Calculations on inverse spinel MgFe2O4 [Imma] with BEEF-vdW yield an orientation-averaged shear modulus G of 72.1 GPa, an E_iso of 187 GPa and an isotropic Poisson's ratio of 0.297. As measured, MgFe2O4 (alloy, Fd-3m) has a shear modulus of 80.1 GPa (ultrasonics at 300 MPa).

With HISS, we obtain for alpha-Dy2S3 (geometry: r2SCAN) (remark: 4f levels left out) a theoretical band gap of 1.86 eV. Measurements on it find a band gap of 1.77 eV (orthorhombic).

Calculations on ZnGa2O4 spinel with BEEF-vdW yield a heat of formation of -1.75 eV per atom.

With HSEsol, we obtain for monoclinic CaSnSiO5 [C2/c] a theoretical band gap of 5.46 eV.

Calculations on Li2In2SiS6 [Cc] (on the r2SCAN structure) with G₀W₀@r2SCAN yield a theoretical minimum direct energy gap of 3.89 eV. Experimentally, Li2In2SiS6 (Cc) has a band gap of 3.61 eV.

With r2SCAN+U, we obtain for ilmenite-type CoTiO3 a theoretical band gap of 2.88 eV. Experiment gives it a band gap of 2.36 eV (powder, UV-vis absorption).

Calculations on C15 LaRu2 [Fd-3m] with revPBE+D3 yield a cell volume per atom of 18.2 Å³/atom. In the lab, LaRu2 (Fd-3m) shows a volume of 19.49 Å³/atom (diffraction).

With DFT-HSE06, we obtain for monoclinic Ti3O5(OH)2 [C2/m] a theoretical minimum direct energy gap of 4.96 eV. As measured, Ti3O5(OH)2 (layered trititanate, C2/m) has a band gap of 3.65 eV (nanostructure, UV-vis diffuse reflectance).

Calculations on monoclinic LaVI5O16 [P2_1/c] with r2SCAN0 yield a theoretical minimum direct energy gap of 5.01 eV.

Calculations on orthorhombic WTe2 with BLYP (remark: it relaxed far from the starting structure) yield a net magnetization of 0.00 μB/atom.

Calculations on monoclinic Li(H2SeO3)(HSeO3) [Pc] with DFT-r2SCAN yield a cohesive energy per atom of 3.64 eV per atom.

Calculations on triclinic CsCuS6 [P-1] with r2SCANh yield a cell volume per atom of 26.2 Å³/atom. In the lab, CsCuS6 (P-1) shows a volume of 25.24 Å³/atom (diffraction).

With rVV10, we obtain for trigonal Ba3Bi2TeO9 [P-3c1] a cell volume per atom of 17.0 Å³/atom. As measured, it has a volume of 16.41 Å³/atom (diffraction).

With PBE+D3, we obtain for KIn(TeO3)2 [Pnma] a cell volume per atom of 16.2 Å³/atom. Experimentally, KIn(TeO3)2 (Pnma) has a volume of 16.01 Å³/atom (298 K, diffraction).

Calculations on Al [Fm-3m] with rVV10 yield an a-axis length of 4.031 angstrom. Measurements on it find a = 4.05 Å (fcc, 298 K, X-ray diffraction).

Calculations on half-Heusler LaPdBi with BEEF-vdW yield an a-axis length of 7.015 angstrom. In the lab, it shows a = 6.82 Å.

Calculations on cubic EuF2 [Fm-3m] with rev-vdW-DF2 yield a net magnetization of 2.33 μB/atom.

With G₀W₀@r2SCAN, we obtain for orthorhombic AgTe [Pnma] (using the r2SCAN-rVV10 relaxed structure) a theoretical minimum direct energy gap of 0.80 eV. In the lab, it shows a band gap of 0.73 eV (orthorhombic).

Calculations on orthorhombic Ni4B3 with revPBE yield a cell volume per atom of 8.6 Å³/atom. As measured, it has a volume of 8.36 Å³/atom (diffraction).

With vdW-DF3-opt2, we obtain for monoclinic ZnAs2 [P2_1/c] a heat of formation of -0.13 eV per atom. As measured, it has a formation enthalpy of -73.61 kJ/mol (emf of a molten-salt cell).

With r2SCANh, we obtain for tetragonal Na3PS4 [P-421c] a highest vibrational frequency at Γ including longitudinal-transverse optical splitting of 574 cm-1.

Calculations on Si-wadeite (K2Si4O9) with HSEsol yield an a-axis length of 6.571 angstrom and a unit-cell edge length c of 9.494 angstrom. Measurements on it find a = 6.612, c = 9.51 Å (high-pressure phase K2SiSi3O9).

Calculations on CaSi2B2O8 [Pnma] with PBE+D3 yield a theoretical minimum direct energy gap of 5.80 eV.

With r2SCAN+rVV10, we obtain for wurtzite MgTe a theoretical band gap of 3.16 eV. In the lab, MgTe (P63mc) shows a band gap of 3.49 eV (β, wurtzite, direct).